DFT results

Cd3HgSTe3 (Pmm2), on the lattice of Zn3HgSTe3 / B3LYP / calculated band gap: 1.51 eV
rocksalt zirconium(III) nitride (Fm3̄m), +2% uniaxial strain along [001] / PBEsol / calculated band gap: 0.00 eV; vs lab value: unstrained ZrN (NaCl type, Fm-3m): band gap = 0 eV (a metal, no gap)
MoHfS₄, two-dimensional crystal, +0.75% biaxial strain in its plane / PBE+SOC / calculated band gap: 0.00 eV
TaNbC (P3m1) / WC / calculated band gap: 0.00 eV
galena (lead monosulfide) / r2SCAN+rVV10 / calculated band gap: 0.51 eV; vs lab value: band gap = 0.41 eV (powder, diffuse reflectance)
hexagonal iron monoselenide (P6₃/mmc), +1.5% biaxial strain in the (0001) plane / revTPSS / calculated band gap: 0.00 eV
silicon(IV) oxide (SiO₂) (Cc) / PBEsol / calculated band gap: 5.60 eV; vs lab value: SiO2 (amorphous): band gap = 8.8 eV (photoconductivity threshold taken as the gap)
La4N2Se3 (Pnnm), on the lattice of La4N2S3 / HSE06 / calculated band gap: 1.79 eV